Formula & Space group & Case & Method & Remark & Highest zone-center phonon [cm-1] & experimental value \\
\hline
ZrWS2Se2 & P3m1 & - & r2SCAN+D3(BJ) & without LO-TO splitting & 391 & - \\
L12 Rh3Nb & - & +3% biaxial strain in the (110) plane & r²SCAN & without LO-TO splitting & 228 & - \\
CsKNa2Te2 & P4mm & - & HSE & without LO-TO splitting & 177 & - \\
Zn3Hf & Pm-3m & - & r²SCAN & without LO-TO splitting & 195 & - \\
zirconium monotelluride & P4/nmm & +1.2% biaxial strain in the (001) plane & vdW-DF3-opt1 & without LO-TO splitting & 187 & - \\
NbMo2 & Cmcm & at 6 GPa & GGA-PBEsol & without LO-TO splitting & 277 & - \\
CdPbSSe & P3m1 & on the lattice of CdHgSSe & GGA-PBEsol & without LO-TO splitting & 320 & - \\
MgZn2F6 & P-31m & - & GGA-PBEsol & without LO-TO splitting & 466 & - \\
Ru3InSi2 & P4/mmm & - & GGA-PBEsol & without LO-TO splitting & 402 & - \\
YAl5 & P4/mmm & - & BEEF-vdW & without LO-TO splitting & 336 & - \\
AgGaSSe & I212121 & - & SevenNet-0 (machine-learned potential) & without LO-TO splitting & 293 & - \\
Sn3CdO4 & Amm2 & on the lattice of Sn3ZnO4 & r2SCAN+rVV10 & without LO-TO splitting & 541 & - \\
ZrMgNa2Se4 & P2/m & -0.5% biaxial strain in the (010) plane & GGA-PBEsol & without LO-TO splitting & 272 & - \\
SrB2Se4 & Cccm & - & GGA-PBEsol & without LO-TO splitting & 714 & - \\
ZnNiAgLa & R3m & - & PET-OMat-S (machine-learned potential) & without LO-TO splitting & 185 & - \\
Ga4In2PSb5 & P3m1 & -1.2% biaxial strain in the (11-20) plane & r²SCAN & without LO-TO splitting & 350 & - \\
AlAg4 & C2/m & - & PET-MAD-S 1.6 (machine-learned potential) & without LO-TO splitting & 187 & - \\
CrAu3 & Pm-3m & - & AM05 & without LO-TO splitting & 186 & - \\
rock salt scandium monoselenide & Fm-3m & - & HSE & without LO-TO splitting & 247 & - \\
double perovskite strontium aluminum niobate & - & +2% biaxial strain in the (111) plane & GGA-PBEsol & without LO-TO splitting & 804 & - \\
PbGe2Si5 & Pmm2 & - & GGA-PBEsol & without LO-TO splitting & 456 & - \\
TaHf3O & Pm-3m & +4.5% uniaxial strain along [110] & GGA-PBEsol & without LO-TO splitting & 546 & - \\
phosphorus & P2/m & - & r2SCAN+D3(BJ) & without LO-TO splitting & 477 & P (orthorhombic A17 black phosphorus, Cmce): highest zone-centre phonon = 467 cm⁻¹ (Raman) \\
HfPdSi & P-62m & - & PET-OMAD-S (machine-learned potential) & without LO-TO splitting & 348 & - \\
BaNaSF & P4/nmm & - & GGA-PBEsol & without LO-TO splitting & 318 & - \\
PbSnGe3Si3 & Pm & - & GGA-PBEsol & without LO-TO splitting & 352 & - \\
Ru2PtAg & Pmmm & - & GGA-PBEsol & without LO-TO splitting & 217 & - \\
Ni4Au & R-3m & at 2 GPa & r²SCAN & without LO-TO splitting & 287 & - \\
NaLi2BiBr6 & R3 & - & PET-OMat-S (machine-learned potential) & without LO-TO splitting & 220 & - \\
BaZnTe2O7 & Ama2 & at 2.5 GPa & GGA-PBEsol & without LO-TO splitting & 771 & - \\
La2MgY & Fm-3m & - & MACE-MPA-0 (machine-learned potential) & without LO-TO splitting & 177 & - \\
CrMgBr6 & R-3 & - & GGA-PBEsol & without LO-TO splitting & 255 & - \\